Simulation summary

## Cl-covered α-cristobalite SiO<sub>2</sub>(101) (4.9 Cl atoms/nm²), recoil ejection of O from the surface, O bonded to 2 Si atoms of the slab and 1.87 Å lower than the highest atom, initial velocity along the outward normal, 1.63 nm² supercell, T = 0 K
RPBE on r²SCAN geometries results
remark: not checked against measurements
energy cost of removing a neutral oxygen atom with all atomic positions fixed: 8.63 eV

## gas-phase ion-pair formation e⁻ + SnCl4(NHMe2) → SnCl4⁻ + HNMe2⁺ + e⁻
B2GP-PLYP-D3(BJ)//ωB97X-D3(BJ) results
remark: not checked against measurements
thermochemical onset at 0 K: 6.61 eV

## InAs:Mg (F-43m, N_Mg = 2.8×10²⁰ cm⁻³, 1.56% of In sites), neutral dopants in a periodic supercell, lattice constants fixed at the undoped r2SCAN+rVV10 values, without SOC
LAK on r²SCAN geometries results
remark: the same calculation in HSE06 missed its lab check
increase in the optical gap ΔE<sub>g</sub>,opt: 0.264 eV
free-hole optical mass m<sub>opt</sub>: 0.493 m_0
bare free-carrier plasmon energy: 0.881 eV

## the gas-phase oxidative addition Rh(C2H4)Cp + SiH2Cl2 → RhH(SiHCl2)(C2H4)Cp
ωB97X-D3(BJ) results
net charge on the Rh atom in reactant 1 by Hirshfeld partitioning: 0.31 e
length of the silicon–hydrogen bond that reacts in the second reactant: 1.47 Å
second-reactant Mayer bond order for the Si–H bond that undergoes reaction: 0.94
Hirshfeld atomic charge q(Si) in the second reactant: 0.35 e

## reaction of adsorbed WF<sub>5</sub> with adsorbed AlH<sub>3</sub>F to form adsorbed WHF<sub>5</sub> and AlH<sub>2</sub>F on W(110)
harmonic transition-state theory on RPBE//rev-vdW-DF2 results
remark: only an estimate, as no saddle converged; further bonds break past the saddle
base-10 logarithm of the per-site forward rate constant in s⁻¹ at 200 °C and unit coverages: 1.1
base-10 logarithm of the per-site forward rate constant in s⁻¹ at 300 °C and unit coverages: 3.2
base-10 logarithm of the per-site forward rate constant in s⁻¹ at 400 °C and unit coverages: 4.6
log10 k<sub>b</sub> (s⁻¹ per site, unit coverages) at 300 °C: 12.4

## Ge (germanium), Rh<sub>Ge</sub>, total magnetic moment 1 μB for q = 0 and 0 μB for q = -1
r²SCAN results
mass-weighted atomic displacement between the relaxed 0 and -1 charge states: 5.98 amu^½ Å
maximum ionic displacement between the 0 and -1 charge states: 0.26 Å

## Mg and Sn co-doped wurtzite AlN (4.17% and 4.17% of cation sites, respectively), zero pressure, one Al<sub>44</sub>Mg<sub>2</sub>Sn<sub>2</sub>N<sub>48</sub> SQS
LDA results
clamped static relative permittivity perpendicular to the c axis: 8.26
clamped static relative permittivity along the c axis: 9.81

## Si<sub>2</sub>CN<sub>4</sub> (silicon carbodiimide nitride) in Aea2, Na<sub>i</sub>
DD-RSH-CAM results
remark: a lower state may be missing; the carriers may be the host's own; a further charge may be stable; this method missed its lab check
highest stable defect charge state: 1 e
lower end of the stable charge-state range: 0.00 e

## interstitial O in amorphous In-Ga-Zn-O with an In:Ga:Zn atomic ratio of 10:1:1, at a site where it rests at charge 0 as a peroxide ion, with O bonded to In at 2.23 Å, In at 2.25 Å, and O bonded to Zn at 1.97 Å, In at 2.26 Å, In at 2.41 Å, Fermi level at the conduction band minimum, against ½O2
r²SCAN results
remark: a learned potential made the glass; not checked against measurements, and a related check on crystals missed; one site in one model
energy required to form the defect in charge state 0: 0.75 eV
energy required to form the defect in charge state -2: 0.18 eV

## cation-codoped polar orthorhombic ZrO<sub>2</sub> containing Gd (12.5% of cation sites) and Nb (12.5% of cation sites), cell relaxed to zero stress, single Zr<sub>24</sub>Gd<sub>4</sub>Nb<sub>4</sub>O<sub>64</sub> SQS, all units switched together via the tetragonal structure
LDA results
remark: not checked against measurements
polarization reversal barrier: 21.2 meV per formula unit
energy difference between the reversed and initial states at fixed dopant positions: -2.9 meV per formula unit
half of the polarisation reversal 2P_s along the c-axis: 55.4 μC/cm2

## amorphous mixed oxide of indium, gallium and zinc in the atomic proportions 4:2:3, Zn atom (with a share of the trapped electrons; neighbours O at 1.92, 2.01 and 2.09 Å; nearest metal In at 2.65 Å; 4.87 Å from the defect) at interstitial H (charge -1; as a hydroxyl; nearest metals In at 2.6 Å, In at 2.8 Å, Zn at 2.8 Å, In at 2.9 Å and Zn at 3.0 Å)
r²SCAN results
remark: not checked against measurements; a learned potential made the glass; it may ionize in a larger cell; metals trap two of the electrons, and in HSE06 such forms are almost never as stable as charge +1; without the cell's charged background, about 0.2 eV higher per unit of positive charge; with the core hole its sign may differ
initial-state Zn 1s core-level shift (CLS) from the mean Zn binding energy in the defect-free film: 0.54 eV
initial-state zinc 1s core-electron binding energy minus that of the same atom without the defect: 0.25 eV

## SiSiSi(ads) → Si<sub>2</sub>(ads) + Si(ads) on the Ru(10-15) surface
harmonic transition-state theory on r²SCAN+rVV10//rev-vdW-DF2 results
remark: the same calculation in rev-vdW-DF2 missed its lab check on barriers; an adsorbate's atoms are at most weakly bonded to each other; the barrier may be too low, as DFT didn't follow the whole path
log10(k<sub>f</sub>/s⁻¹) at 200 °C: 1.5
log10(k<sub>f</sub>/s⁻¹) at 300 °C: 3.5
log10(k<sub>f</sub>/s⁻¹) at 400 °C: 4.8
log10 k<sub>b</sub> (s⁻¹ per site, unit coverages) at 300 °C: 1.4

## gaseous Pd(OH), name: hydroxopalladium
ωB97M-V//ωB97X-D3(BJ) results
ground-state 2S + 1 value: 2

## NiP in Pbca, axes a < c < b
r²SCAN results
a: 4.853 Å
cell length b: 6.872 Å
cell length c: 5.999 Å
experiment: a = 4.881, b = 6.89, c = 6.05 Å (diffraction, on the paper's own axes)

## +2 charged peroxide defect (self-trapped holes) in amorphous InGaZnO<sub>4</sub>, on atoms up to a few Å from a valence-band-edge O atom initially bound to Zn at 1.91 Å and to In at 2.04 and 2.10 Å
HSE results
remark: a learned potential made the glass; not checked against measurements, and a related check on crystals missed; one site in one model
trap depth E<sub>c</sub> − E<sub>t</sub> (2+/0): 1.55 eV
trap level E<sub>t</sub> − E<sub>v</sub> (2+/0): 0.92 eV

## otherwise H-terminated Si(001)-(2×1), reaction AsH3(g) → AsH2* + H* (dissociative adsorption) at the two atoms of one dimer (bare Ge and bare Ge), 2.36 nm² surface cell
rev-vdW-DF2//r²SCAN+rVV10 results
remark: not checked against measurements
adsorption energy of the reactant before it reacts (negative values mean binding): -0.65 eV
reaction energy with the separated reactants as the zero of energy, to the product: -1.72 eV

## zinc-blende CdS in F-43m, interstitial Cu, in the growth that favours it most, with chemical potentials relative to the elements of 0 eV for Cu
r²SCAN with HSE06 band edges + a hydrogenic model with r²SCAN's band mass results
remark: a lower state may be missing; not checked against measurements
defect formation energy of the 0 charge state for E<sub>F</sub> at the valence band edge: 1.56 eV

## LiRhIn<sub>2</sub> in Fm-3m, (001) surface orientation, [110] transport direction, no grain boundaries, purely diffuse surface scattering
r²SCAN + a Boltzmann size-effect model results
remark: not checked against measurements; its bulk resistivity comes from a calculation that missed its lab check
resistivity at 295 K for a film thickness of 5 nm: 18.7 uOhm cm
resistivity at 295 K for a film thickness of 10 nm: 13.9 uOhm cm
resistivity at 295 K for a film thickness of 20 nm: 11.2 uOhm cm

## H<sub>2</sub>O adsorbed on a freestanding MoS<sub>2</sub> monolayer with one S vacancy per 16 top-layer S sites, non-dissociative adsorption, θ = 0.72 nm⁻²
r²SCAN+rVV10 results
E<sub>def</sub>(surface): 0.00 eV
distortion energy of the adsorbate, E<sub>dist</sub>,ads: 0.00 eV
interaction energy of the deformed adsorbate and surface: -0.22 eV
dispersion component of the adsorption energy from the nonlocal correlation functional: -0.11 eV
ZPE change on adsorption: 0.02 eV
maximum harmonic frequency of the adsorbate: 3876 cm^-1

## In in place of one Ti atom 4.7 Å below the Si-terminated C54-TiSi2(111) surface, axes a < b < c
RPBE on rescaled rev-vdW-DF2 geometries results
remark: the same calculation in rev-vdW-DF2 missed its lab check on pure metals; the clean surface is partly reconstructed
ΔE for host + InH<sub>3</sub>(g) → host with In in place of one Ti + 3/2 H<sub>2</sub>(g) + Ti(s): 2.49 eV

## cleavage of Si(CH<sub>3</sub>)(OC(CH<sub>3</sub>)(CHC(CH<sub>3</sub>)(O))) adsorbed on Co(0001) into surface-bound SiOC(CH<sub>3</sub>)(CHC(CH<sub>3</sub>)(O)) and CH<sub>3</sub> fragments
RPBE//rev-vdW-DF2 results
remark: not checked against measurements
reaction energy E<sub>rxn</sub>, non-interacting separate adsorbates: 0.63 eV

## rutile SnO2 in P42/mnm, Ni on Sn's site, neutral, 1e20 defects/cm³, averaged over directions
PBEsol (partly with r²SCAN force constants) + T-matrix and Boltzmann transport results
remark: the same calculation in r2SCAN missed its lab check
lattice thermal conductivity suppression (1 − κ<sub>L</sub>/κ<sub>L</sub>,0) at room temperature: 18 %
increase in thermal resistivity at room temperature: 5.8 m K/kW

## oxygen vacancy with incorporated nitrogen near the interface between amorphous HfO<sub>2</sub> and the amorphous InGa<sub>3</sub>Zn<sub>2</sub>O<sub>8</sub> beneath it, 1.0 angstroms inside the HfO<sub>2</sub> (amorphous) from interface 1
HISS results
remark: one site in one model; a metastable level in HSE06; includes a wider rearrangement of the stack; the same calculation in HSE06 missed its lab check
(+3/+2) charge transition level above the VBM of amorphous InGa<sub>3</sub>Zn<sub>2</sub>O<sub>8</sub>: 3.33 eV
(+2/+1) charge transition level above the VBM of amorphous InGa<sub>3</sub>Zn<sub>2</sub>O<sub>8</sub>: 3.01 eV
(+1/0) charge transition level above the VBM of amorphous InGa<sub>3</sub>Zn<sub>2</sub>O<sub>8</sub>: 2.90 eV

## beta-Si3N4 in P63/m, Hg on Si's site, in its lowest form at each charge
HSE results
remark: not checked against measurements
relaxation volume for q = -1, E<sub>F</sub> at the VBM: 15.3 Å3
Ω<sub>rel</sub> for q = -1 with E<sub>F</sub> at the conduction-band minimum: 13.1 Å3

## tetragonal (P42/nmc) HfO<sub>2</sub>:Sb with Sb at a cation-site fraction of 18.8% and compensating V_O at an O-site fraction of 4.69%, zero pressure, one Hf<sub>26</sub>Sb<sub>6</sub>O<sub>61</sub> SQS
HSE06 on r²SCAN+rVV10 geometries results
remark: the same calculation in r2SCAN+rVV10 missed its lab check; the tetragonal cell is distorted, and is tetragonal only on average
relative energy with respect to the ferroelectric Pca2_1 phase: -14.5 meV per formula unit

## electron-induced heterolytic cleavage FeBr(CO) → Fe(CO)⁺ + Br⁻ in the gas phase
B2GP-PLYP-D3(BJ)//ωB97X-D3(BJ) results
remark: not checked against measurements
thermochemical onset at 0 K: 7.74 eV

## the coincidence interface of Cu(111) with bcc Ta(110), matched at 14:10 surface cells, rotated by 10.2°, Ta strained by 3.1% and -2.7%
r²SCAN results
remark: not checked against measurements; an idealized interface
work of separation on the Cu side of the interface, with the Cu interfacial layer left behind: 3.08 J/m^2

## β-gallium(III) oxide, Si<sub>Ga</sub>, tetrahedral Ga site, +1 charge state, free-carrier scattering neglected, directionally averaged
PBEsol (partly with r²SCAN force constants) + T-matrix and Boltzmann transport results
remark: the same calculation in r2SCAN missed its lab check on dopants that give free carriers; the defect's scattering is probably a little low
phonon thermal conductivity at room temperature and a defect density of 1 × 10¹⁷ cm⁻³: 17.0 W/m·K
300 K lattice thermal conductivity at a defect density of 1E18 cm-3: 16.9 W/m·K
κ<sub>ph</sub> (T = 300 K, n<sub>def</sub> = 1 × 10¹⁹ cm⁻³): 16.8 W/m·K
lattice thermal conductivity at room temperature for a defect concentration of 1 × 10²⁰ cm⁻³: 15.3 W/m·K
lattice thermal conductivity at room temperature for a defect concentration of 1 × 10²¹ cm⁻³: 10.1 W/m·K

## (100)-oriented δ-ZnCl<sub>2</sub> surface, reaction Zn* + 2 Cl* + THF(g) → Zn vacancy + ZnCl2(THF)(g) at a top Zn atom (originally bonded to 4 Cl), 1.82 nm² surface cell
HSE06-D3(BJ)//r²SCAN+rVV10 results
remark: not checked against measurements
overall ΔE per removed atom: 1.83 eV

## CH<sub>3</sub>NCH<sub>2</sub> on the Sc/Si-terminated ScSi(010) surface (c < a < b setting)
rev-vdW-DF2 results
remark: the program warned about an electronic state
ZPE change on adsorption: -0.04 eV
Bader net charge Q<sub>ads</sub>: -1.10 e
Δφ on adsorption at 1.16 nm² per adsorbate: 0.41 eV
maximum harmonic vibrational wavenumber of the adsorbate: 2967 cm^-1

## OsAl in Pm-3m, interstitial Cl, most stable site, Cl next to 2 Al and 4 Os, Cl taken from HCl with release of H2
PBEsol on rescaled r²SCAN geometries results
remark: not checked against measurements
solution energy without ZPE correction: 6.58 eV
solution energy with zero-point vibrational energy (ZPVE) evaluated at the r2SCAN level: 6.60 eV

## gaseous Ti2(C3H9NSi)2(C5H4Me)2Cl2 (C3H9NSi has SMILES C[Si](C)(C)[N-2]), from the crystal with space group P-421c, 4 formula units per primitive cell
rev-vdW-DF2 results
total dipole moment μ<sub>tot</sub>: 4.04 D
average length of the Ti–Cl bonds: 2.270 Å
average length of the Ti–N bonds: 1.905 Å
average length of the Ti–C bonds: 2.410 Å
mean bridged Ti-Ti distance: 2.792 Å